Simulation summary

Task: estimate the DFT (PBEsol) result for Ni6GeSi (P4/mmm) (-3.6% biaxial strain in the (001) plane, other dimensions held).
Answer: average in-plane stress (tensile positive) -22.55 GPa

Task: estimate the PW91 result for PbSrF4 (R-3m).
Answer: calculated band gap 4.62 eV

Q: What does MACE-MPA-0+D3(BJ) (machine-learned potential) give for RbI (P63/mmc) (at 1 GPa, started as P63/mmc)?
A: The elastic stiffness coefficient c44 is 12.46 GPa.

Task: estimate the revPBE result for ε-TiH2 (I4/mmm) (+1% biaxial strain in the (110) plane, other dimensions held).
Answer: average DOS within approximately ±0.2 eV of the Fermi level 0.545 states/eV per atom, average Fermi velocity 1.934 10⁵ m/s, strain energy 1.474 meV per atom and average in-plane stress (tensile positive) 2.673 GPa

Task: estimate the r2SCAN meta-GGA result for Li14Fe2O9 (P1).
Answer: calculated Eg sampled on the k-grid (possibly larger than the full-zone gap, set to 0 when less than 0.1 eV) 0.83 eV

Task: estimate the rev-vdW-DF2 result for CaHfCd2Sn4 (P4/mmm).
Answer: calculated band gap 0.00 eV

Task: estimate the PET-OMat-S (machine-learned potential) result for NaFeO2 (C2/m) (+1% uniaxial strain parallel to [001]) (remark: doubtful).
Answer: strain energy 0.503 meV per atom and uniaxial stress (tension positive) 1.497 GPa

Q: What does r2SCAN meta-GGA give for corundum-type Cr2O3?
A: The maximum site-projected spin moment is 2.795 μB.
When it is measured, the ordered moment is 2.8 μB (for Cr, 4.2 K).

Task: estimate the DFT (PBE) result for Ga2CS (P3m1).
Answer: bulk modulus K 81 GPa

Q: What does DFT (PBEsol) give for ordered Cs0.5K0.5Cl (R-3m) (at a pressure of 2 GPa)?
A: The a is 4.460 angstrom, the c is 22.44 angstrom, the calculated density is 3.130 g/cc and the mean distance to the closest neighbouring atom is 3.124 angstrom.

Q: What does DFT-LDA give for L12 Ni3Fe (+3% biaxial strain parallel to (001)) (remark: doubtful)?
A: The average Fermi velocity is 2.634 10⁵ m/s.

Task: estimate the DFT-LDA result for ordered PbS0.875Se0.125 (Fmm2) (remark: doubtful: it includes the strain energy of another functional's geometry).
Answer: ΔHf -0.55 eV/atom

Q: What does PBE+D3(BJ) give for WS2 (P63/mmc)?
A: The calculated band gap is 0.87 eV.
In the lab, it shows a band gap of 1.38 eV.

Task: estimate the PET-OMat-S (machine-learned potential) result for α-Ti (P63/mmc).
Answer: average volume per atom 17.3 Å³/atom
In experiments on it, the volume is 17.64 Å³/atom (diffraction).

Task: estimate the SevenNet-l3i5 (machine-learned potential) result for Sc2InGaO6 (R3) (-3.6% biaxial strain parallel to (0001)).
Answer: average volume per atom 11.4 Å³/atom

Q: What does GW (G0W0@PBE) give for ScInN2 (P3m1)?
A: The calculated minimum direct band gap is 2.212 eV.

Task: estimate the DFT (PBE) result for B1 LaP (+1.2% biaxial strain parallel to (001)).
Answer: average volume per atom 28.3 Å³/atom
In the lab, unstrained LaP (Fm-3m) shows a volume of 27.34 Å³/atom (diffraction).

Q: What does DFT (PBEsol) give for Pt4Pd3NiSi8 (Pm) (+2% biaxial strain parallel to (001))?
A: The average DOS within approximately ±0.4 eV of the Fermi level is 0.282 states/eV per atom and the average in-plane stress (tensile positive) is 5.447 GPa.

Q: What does r2SCANh give for ScGaO3 (P63/mmc)?
A: The calculated minimum direct band gap is 4.567 eV.

Task: estimate the GFN1-xTB (tight binding) result for BN (P-6m2) (+2% (0001) biaxial strain, out-of-plane dimension fixed) (remark: doubtful).
Answer: direction-averaged hole mass mh (harmonic mean) 1.926 m0

Task: estimate the DFT (PBE) result for TaNb2CO2 (Cm) (+1.5% [010] uniaxial strain, lateral dimensions fixed).
Answer: mean distance to the closest neighbouring atom 2.241 angstrom, distance from carbon to the closest atom in its first coordination shell 2.224 angstrom and longest C bond length in the first coordination shell 2.297 angstrom

Q: What does DFT (PBE) give for a 2D sheet of TaSTe (+1% equibiaxial in-plane strain)?
A: The average DOS within approximately ±0.2 eV of the Fermi level is 0.771 states/eV per atom, the strain energy is 1.831 meV per atom and the mean in-plane stress (σxx + σyy)/2 (negative in compression) is 0.901 N/m.

Q: What does DFT (PBE) give for CdMg4S4Te (R3m) (+2% biaxial strain in the (0001) plane)?
A: The strain along the (0001) plane normal is -1.581 %.

Task: estimate the DFT-LDA result for Cr3SnO8 (C2/m).
Answer: average DOS within approximately ±0.4 eV of the Fermi level 0.351 states/eV per atom and maximum site-projected spin moment 1.962 μB